DFT results

Q: What does MS-PBEl give for LiAg₃O₂ [Pn3̄m]?
A: The density of states within about 0.4 eV of the Fermi energy is 0.517 states/eV per atom.

Q: What does HSE06 give for MgLaPd₂Si [I4̄m2] (on the lattice of MgLaPd2Ga)?
A: The computed band gap Eg is 0.0 eV.

Measurements on GeO2 (rutile, P42/mnm) find a band gap of 4.6 eV.
Q: What does PBEsol+D3 give for GeO₂ [Pna2₁]?
A: The computed minimum direct band gap is 3.387 eV.

Task: estimate the PBEsol result for In3Ga2Al2Sb7 [I-4m2] (remark: doubtful: the gap is so narrow that the bands may be crossed or inverted).
Answer: computed minimum direct band gap 0.088 eV

Task: estimate the PBEsol result for Ag₂In₂Zr₂Te₅Se [Pm].
Answer: polycrystalline transverse sound velocity 1.639 km s⁻¹ and Debye temperature derived from elastic moduli 180.0 K

Q: What does PBEsol give for MgCdZr2Zn2 [Imma]?
A: The polycrystalline longitudinal elastic wave velocity vl is 4.476 km s⁻¹, the polycrystalline transverse sound velocity is 2.452 km s⁻¹ and the Debye temperature derived from elastic moduli is 306.0 K.

Measurements on PbTe (Fm-3m) find a volume of 29.18 Å³/atom (diffraction).
Q: What does LDA give for B1 PbTe?
A: The atomic volume is 32 Å3/atom.

Task: estimate the r2SCAN result for Ta2V [P4/nmm] (on the lattice of Ta2Mo).
Answer: average distance from each atom to its closest neighbor 2.775 Å and average nearest-neighbor distance at the 14-coordinate V site 2.933 Å

Q: What does MACE-MPA-0 (machine-learned potential) give for CaHg [Cmcm]?
A: The lowest optical phonon frequency at Γ (imaginary shown as negative) is 45.23 cm-1.

Q: What does LDA give for Zr6RhNi [Pm-3]?
A: The density of states within about 0.2 eV of the Fermi energy is 1.167 states/eV per atom.

Task: estimate the r2SCAN-L result for RbLi₂F₃ [Immm] (remark: doubtful).
Answer: harmonic mean of the directional hole effective masses 2.368 m₀

Task: estimate the PBEsol result for ZrTaC₂ [R3̄m].
Answer: ρab (phonon-limited, 300 K) 16.11 uOhm cm, phonon-induced electrical resistivity in the c direction at room temperature 14.20 uOhm cm, electron-phonon coupling constant λ 0.515 and average distance an electron travels between collisions at room temperature 7.005 nm